{"compound": "Ge2SiC", "space_group": "P-6m2", "system": "at 0.5 GPa", "method": "DFT-LDA", "remark": "without LO-TO splitting", "highest zone-center phonon frequency [cm-1]": 506}
{"compound": "TiTe2", "system": "sheet", "method": "PET-MAD-S 1.6 (machine-learned potential)", "remark": "without LO-TO splitting", "highest zone-center phonon frequency [cm-1]": 277}
{"compound": "trigonal In3GaTe2Se2", "space_group": "P3m1, no. 156", "system": "-3% uniaxial strain along [1-100]", "method": "PBE+D3(BJ)", "remark": "without LO-TO splitting", "highest zone-center phonon frequency [cm-1]": 249}
{"compound": "zinc-blende gallium antimonide", "space_group": "F-43m, no. 216", "system": "+3% uniaxial strain along [111]", "method": "DFT-LDA", "remark": "without LO-TO splitting", "highest zone-center phonon frequency [cm-1]": 223, "measured": "unstrained GaSb (zinc blende, F-43m): highest zone-centre phonon 225.6 cm⁻¹ (Raman scattering)"}